Simulation summary

At the DFT-PBE level, an O substitutional on N (O_N) (site 6 of 6) in Al1 Ga5 N6 [P3m1] (1 in every 18 substituted) shows a calculated widest gap near the Fermi level of 1.423 eV and a calculated gap between filled and empty levels of 0.000 eV.
At the DFT (LDA) level, a (100) surface slab of Co4 Pd3 (slab thickness ca. 10 Å, Miller indices {211} referred to the underlying cubic lattice) shows a work function of 4.83 eV.
According to PBE0@PBE, the (11-20) CuPt-ordered GaP₀.₅As₀.₅ surface (4.0 Å thick) has a calculated band gap of 3.16 eV. When bulk GaP0.5As0.5 (alloy, F-43m) is measured, the band gap is 2.05 eV.
According to DFT-PBEsol, the (11-20) Ag1 Co1 surface [R-3m] (5.3 Å thick) has a net magnetic moment of 0.90 μB per atom.
At the PBE+D3(BJ) level, a nanosheet of 3R-MoS₂ [R3m] (1-layer) shows an ionization potential of 5.89 eV. Experiment gives MoS2 (2H monolayer, P63/mmc) an ionisation energy of 6.02 eV (monolayer, UPS).
At the DFT (LDA) level, ordered Zn₀.₇₅Cd₀.₂₅Te [P-43m] (remark: doubtful: it includes the strain energy of another functional's geometry) shows a formation energy of -0.35 eV per atom.
According to PET-OMat-S (machine-learned potential), a neutral Zn vacancy (V_Zn) (site 1 of 4) in Cd1 S4 Se1 Zn4 [Cm] (30-atom cell, chemical potentials of the pure elements) has a formation energy of 3.14 eV.
At the rSCAN level, the (001) alpha-Ga surface (11.6 Å thick) (remark: doubtful) shows a density of states within about 0.2 eV of the Fermi level of 0.218 states/eV per atom.